{"compound": "Ga4N3As", "space_group": "Cm, no. 8", "method": "DFT (LDA)", "V/N [Å³ per atom]": 13.6}
{"compound": "ordered ZnS0.5Se0.5", "space_group": "P3m1, no. 156", "system": "(0001) biaxial strain, ε = -1.2%", "method": "DFT-PBEsol", "static relative permittivity": 9.5}
{"compound": "Sm2Fe4Co13", "space_group": "R3m", "method": "DFT-PBE", "unit-cell edge length a [Å]": 8.371, "cell parameter along the c axis [Å]": 12.25}
{"compound": "CdMnO2", "space_group": "R-3m, no. 166", "method": "DFT-PBE", "average band velocity magnitude at E_F [10⁵ m/s]": 2.374, "largest atomic spin magnetic moment [μ_B]": 4.303}
{"compound": "Ta2TiVC4", "space_group": "C2/m", "system": "+2.4% uniaxial strain along [010]", "method": "PET-OMAD-S (machine-learned potential)", "V/N [Å³ per atom]": 10.3}
{"compound": "Rb2FCl", "space_group": "P4/mmm, no. 123", "method": "PET-MAD-S 1.6 (machine-learned potential)", "elastic tensor component C44 [GPa]": 8.29, "ν (Hill average)": 0.249, "polycrystalline longitudinal elastic wave velocity v_l [km/s]": 3.458, "shear sound speed (polycrystalline) [km/s]": 2.000, "θ_D from the mean sound velocity [K]": 211.6}
{"compound": "ReSSe", "space_group": "P-6m2, no. 187", "method": "vdW-DF-cx", "calculated band gap [eV]": 0.00, "expt.": "ReSSe (alloy, P-1): optical gap 1.39 eV (exciton peak in optical absorption)"}
{"compound": "CdInAlO4", "space_group": "R3m", "system": "+2% uniaxial strain along [11-20]", "method": "r2SCAN+D4", "remark": "doubtful: the differences between the cells may be largely numerical noise or rounding", "hole conductivity effective mass (directional harmonic mean) [m_e]": 2.815}
{"compound": "PbSnBr6", "space_group": "R3, no. 146", "method": "PBE+D3(BJ)", "static relative permittivity": 10.0}
{"compound": "NbSnS4", "space_group": "P2/m, no. 10", "method": "PBE+D3(BJ)", "shortest center-to-vertex distance in the S coordination polyhedron [Å]": 2.466, "maximum distance from S to its first-shell neighbors [Å]": 2.631}
{"compound": "Pb2Zn2SeTe3", "space_group": "R3m", "method": "PET-OMAD-S (machine-learned potential)", "formation enthalpy [eV per atom]": -0.29}
{"compound": "RuCo3GeSi3", "space_group": "R3, no. 146", "system": "(0001) biaxial strain, ε = -1.5%", "method": "DFT-PBEsol", "lattice strain Δd/d_0 of the (0001) planes [%]": 1.270}
{"compound": "LiNbO3", "space_group": "C2/m", "method": "PET-OMat-S (machine-learned potential)", "V/N [Å³ per atom]": 13.0, "expt.": "LiNbO3 (R3c): volume 10.63 Å³/atom (293 K, diffraction)"}
{"compound": "ordered Cd0.2Zn0.8Se", "space_group": "R3m, no. 160", "system": "-1.5% biaxial strain in (0001), no Poisson relaxation", "method": "DFT-PBEsol", "hole conductivity effective mass (directional harmonic mean) [m_e]": 0.293, "energy relative to the unstrained structure [meV/atom]": 5.359, "mean biaxial stress (tension positive) [GPa]": -2.285}
{"compound": "beta-tin Si", "method": "DFT-PBEsol", "electronic density of states near the Fermi level (within about 0.2 eV) [states/eV per atom]": 0.352, "average band velocity magnitude at E_F [10⁵ m/s]": 12.84}
{"compound": "NaLiNb2O6", "space_group": "R3, no. 146", "system": "(0001) biaxial strain, ε = +1.6%", "method": "DFT-PBE", "lattice strain Δd/d_0 of the (0001) planes [%]": -0.703}
{"compound": "MnFeNi2P2", "space_group": "Pmn21, no. 31", "method": "PET-OMat-S (machine-learned potential)", "bulk modulus B [GPa]": 181}
{"compound": "Mn3FeSi4", "space_group": "R3", "system": "+2% uniaxial strain along [0001]", "method": "SCAN", "calculated band gap [eV]": 0.00}
{"compound": "CdHgSe2", "space_group": "P3m1", "system": "+1.5% uniaxial strain along [1-100], other dimensions held", "method": "Stillinger-Weber (force field)", "energy relative to the unstrained structure [meV/atom]": 1.664, "uniaxial stress (tension positive) [GPa]": 1.269}
{"compound": "SnGe2Si3N8", "space_group": "Pm", "method": "DFT-PBEsol", "remark": "without LO-TO splitting", "maximum zone-center phonon frequency (no LO-TO splitting) [1/cm]": 989}
{"compound": "Ta2NbWO8", "space_group": "C2/m, no. 12", "system": "+2.4% biaxial strain in (001), no Poisson relaxation", "method": "DFT-PBE", "remark": "doubtful", "energy relative to the unstrained structure [meV/atom]": 20.86}
{"compound": "ordered Sn0.5Si0.5O2", "space_group": "P21, no. 4", "system": "(001) biaxial strain, ε = +3%", "method": "HSE06@PBE", "calculated band gap [eV]": 4.93}
{"compound": "GeSi5C6", "space_group": "P3m1, no. 156", "system": "under 6 GPa", "method": "GFN1-xTB (tight binding)", "V/N [Å³ per atom]": 11.1}
{"compound": "CdPbSe2", "space_group": "P3m1, no. 156", "method": "DFT-PBEsol", "V/N [Å³ per atom]": 32.8}
{"compound": "MgRuAs2", "space_group": "R3m", "method": "DFT (LDA)", "V/N [Å³ per atom]": 22.9}
{"compound": "Hf4Fe5Ni3", "space_group": "P63/mmc", "method": "DFT-PBE", "V/N [Å³ per atom]": 13.9}
{"compound": "VRhCd2", "space_group": "Fm-3m, no. 225", "method": "DFT-PBE", "remark": "doubtful", "density ρ [g/cc]": 9.303, "mean NN distance [Å]": 2.800, "unit-cell edge length a [Å]": 6.466, "mean bond length between the V site and its 8 nearest neighbours [Å]": 2.800}
{"compound": "Zr4VCr2N7", "space_group": "C2/m, no. 12", "method": "PW91", "magnetic moment [μB/atom]": 0.52}
{"compound": "CuPt-ordered Ga0.5Al0.5As", "space_group": "R3m, no. 160", "method": "DFT-PBE", "V/N [Å³ per atom]": 23.8}
{"compound": "SrCoSO2", "space_group": "P4/mmm", "method": "PET-OMat-S (machine-learned potential)", "V/N [Å³ per atom]": 15.1}
{"compound": "Ba2HfPbO6", "space_group": "P4/mmm, no. 123", "system": "(001) biaxial strain, ε = -0.75%", "method": "DFT-PBEsol", "energy relative to the unstrained structure [meV/atom]": 1.925, "mean biaxial stress (tension positive) [GPa]": -2.518}
{"compound": "Na4SeSO8", "space_group": "F222, no. 22", "method": "r2SCAN+D3(BJ)", "calculated band gap [eV]": 4.70}